[r2SCAN] LaCo2Ga5(100) surface [No. 71], slab thickness = 9.9 Å: WF = 4.31 eV
[SevenNet-0 (machine-learned potential)] SrBi2ZrO6 [R3], neutral Bi-on-Sr antisite, 40-atom cell, from the pure elements: energy of formation = 4.54 eV
[HSEsol] BaCuAs(001) surface [No. 198], slab thickness = 16.5 Å: ionisation energy = 3.28 eV
[r2SCAN] V6PtGa [No. 200], Zn atom occupying a Ga lattice site (Zn_{Ga}), on 1 of 4 sublattice sites: a-axis lattice constant = 4.766 Å, average distance from the dopant site to its 12 nearest neighbors = 2.673 Å, per-atom volume change ΔV/V0 = -0.144 %
[MACE-MPA-0 (machine-learned potential)] MoCo3Si5 [No. 156]: minimum optical phonon frequency ω_min at the Γ point (imaginary modes negative) = 88.15 1/cm
[HSE12s] TiS3, neutral Ti-on-S antisite (3-fold site) in a sheet, 32-atom cell: calculated widest DOS gap near the Fermi level EF = 0.556 eV, calculated electronic gap between occupied and empty levels = 0.556 eV
[MACE-MPA-0 (machine-learned potential)] Sc3In2GaN6 [No. 6], Zr atom occupying a Sc lattice site (Zr_{Sc}) (site 3 of 3), on 1 of 12 sublattice sites: substitution energy E_sub = 0.41 eV
[r2SCAN+SOC] Pd2Cu13 [No. 2], Ag atom occupying a Pd lattice site (Ag_{Pd}), on 1 of 4 sublattice sites (remark: doubtful: it includes the strain energy of another functional's geometry): substitution energy E_sub = 0.77 eV
[HSE06] In5As4Sb(100) surface [No. 44], slab thickness = 4.4 Å: conduction band minimum below the vacuum level = 3.37 eV
[r2SCAN+SOC] Pd6Sn2Te [No. 189], neutral vacant Pd site (Va_{Pd}) (12-fold site), 27-atom supercell, referenced to the pure elements: energy of formation = 0.67 eV
[PET-OMat-S (machine-learned potential)] Y2CoIn [No. 63]: formation energy per atom = -0.30 eV per atom
[LDA] Mg3Cd2Zn2O7 [No. 8], neutral vacant Zn site (Va_{Zn}) (site 1 of 2), 42 atoms per supercell: total spin moment per cell = 1.993 μB, largest atomic spin magnetic moment = 0.376 μB
[r2SCAN] TiNi2Si2 [No. 129]: a-axis lattice constant = 3.579 Å, c-axis lattice parameter = 9.942 Å, crystal density = 5.775 g/cc, average nearest-neighbor distance = 2.320 Å, minimum atomic pair distance r_min = 2.185 Å
[MS2] NiCu3Al6 [P3m1], neutral Cu vacancy (site 3 of 3), 30-atom cell, from the pure elements (remark: doubtful: it includes the strain energy of another functional's geometry): energy of formation = 0.77 eV
[HSE06] YAgSi(100) surface [No. 62], slab thickness = 14.1 Å: near-Fermi-level density of states (DOS, window half-width ≈ 0.2 eV) = 0.216 states/eV per atom
[vdW-DF3-opt1] MoSiGe [P3212]: V/N = 14.2 Å^3/atom
[r2SCAN] MgCd4Zn3O8 [P3m1], neutral Zn-on-Cd antisite (site 2 of 4), 48-atom cell, from the pure elements: energy of formation = -1.06 eV
[r2SCAN] SrAgBi(11-20) surface [No. 186], slab thickness = 9.8 Å (remark: doubtful: it includes the strain energy of another functional's geometry): surface energy σ = 0.66 J/m²
[PBEsol] YRhBi2 [C2/m], Au substituting for Rh, 1 in 8: near-Fermi-level density of states (DOS, window half-width ≈ 0.4 eV) = 0.641 states/eV per atom
[r2SCAN] LaRhGe(11-20) surface [No. 194], slab thickness = 4.2 Å: near-Fermi-level density of states (DOS, window half-width ≈ 0.2 eV) = 0.775 states/eV per atom
[r2SCAN+SOC] BaCa2Au2(100) surface [No. 139], slab thickness = 4.8 Å (remark: doubtful: it includes the strain energy of another functional's geometry): surface energy σ = 0.47 J/m²
[LDA] AgGa2Se4 [No. 82], Al atom occupying a Ga lattice site (Al_{Ga}) (site 1 of 2), on 1 of 10 sublattice sites (remark: doubtful: it includes the strain energy of another functional's geometry): substitution energy E_sub = -0.64 eV
[HSE06] Ga7As3Sb4 [No. 8], Si atom occupying a Ga lattice site (Si_{Ga}) (site 5 of 7), on 1 of 21 sublattice sites (remark: doubtful): substitution energy E_sub = 1.27 eV
[PBEsol] Sn2Si5C6Ge [No. 160], B atom occupying a C lattice site (B_{C}) (site 4 of 6), on 1 of 18 sublattice sites (remark: doubtful: it relaxed to a cell whose proportions differ from the given one's by over 8%): near-Fermi-level density of states (DOS, window half-width ≈ 0.4 eV) = 0.076 states/eV per atom
[N12] AgCu3In [No. 2]: near-Fermi-level density of states (DOS, window half-width ≈ 0.2 eV) = 0.270 states/eV per atom
[r2SCAN+D3(BJ)-ATM+SOC] HfZrSe2Te2 [P3m1], Nb substituting for Zr (site 1 of 2), 1 in 6: near-Fermi-level density of states (DOS, window half-width ≈ 0.4 eV) = 0.311 states/eV per atom
[r2SCAN] Ba2MoWO6 [No. 225]: near-Fermi-level density of states (DOS, window half-width ≈ 0.4 eV) = 0.195 states/eV per atom, largest atomic spin magnetic moment = 1.932 μB
[PBEsol] HfZr2Fe [No. 36]: near-Fermi-level density of states (DOS, window half-width ≈ 0.4 eV) = 1.208 states/eV per atom, mixing enthalpy with respect to Cmcm Zr3Fe and Cmcm Hf3Fe = -2.283 meV atom⁻¹
[rSCAN] Sc2Zr2O7(010) surface [No. 12], slab thickness = 13.3 Å: conduction band minimum below the vacuum level = 2.74 eV
[r2SCAN] Y2CrAgC [P4/mmm], neutral Y vacancy, 30-atom cell, from the pure elements: energy of formation = 4.25 eV
[LDA] Ni4CuIn [No. 216], neutral antisite In on the Ni sublattice (In_{Ni}), 24-atom supercell, referenced to the pure elements (remark: not the ground state; doubtful: it includes the strain energy of another functional's geometry): energy of formation = 0.65 eV
[optB86b-vdW] MnGe(10-10) surface [No. 191], slab thickness = 15.9 Å: calculated band gap Eg = 0.00 eV [expt.: bulk MnGe (P213): band gap 0 eV (a metal, no gap)]